Calculated properties

r2SCAN+D3(BJ) gives rhombohedral NbSe$_{2}$H [R3m] a formation enthalpy of -0.88 eV/atom. DFT-LDA predicts that tetragonal Hf$_{4}$SnPbAs$_{6}$ [I$\bar{4}$2m] has a formation enthalpy of -0.58 eV/atom. PET-OMAD-S (machine-learned potential) gives orthorhombic Zr$_{3}$PdAu$_{5}$Al$_{3}$ [Imm2] a formation enthalpy of -0.63 eV/atom. r2SCAN+SOC gives rhombohedral HgCd$_{3}$S$_{3}$Te [R3m] (remark: doubtful: it includes the strain energy of another functional's geometry) a formation enthalpy of -0.62 eV/atom. r2SCAN+SOC predicts that hexagonal Ti$_{2}$S [P6$_{3}$/mmc] has a formation enthalpy of -1.11 eV/atom. HSE predicts that trigonal Ga$_{4}$N$_{3}$P [P3m1] has a formation enthalpy of -0.33 eV/atom. TPSS gives monoclinic SnGe$_{2}$Si$_{2}$ [Cm] (remark: doubtful: it includes the strain energy of another functional's geometry) a formation enthalpy of 0.08 eV/atom. In the lab, IrGe (Pnma) shows a formation enthalpy of -66.21 kJ/mol (direct synthesis calorimetry). GGA-PBEsol gives orthorhombic IrGe [Pnma] a formation enthalpy of -0.34 eV/atom.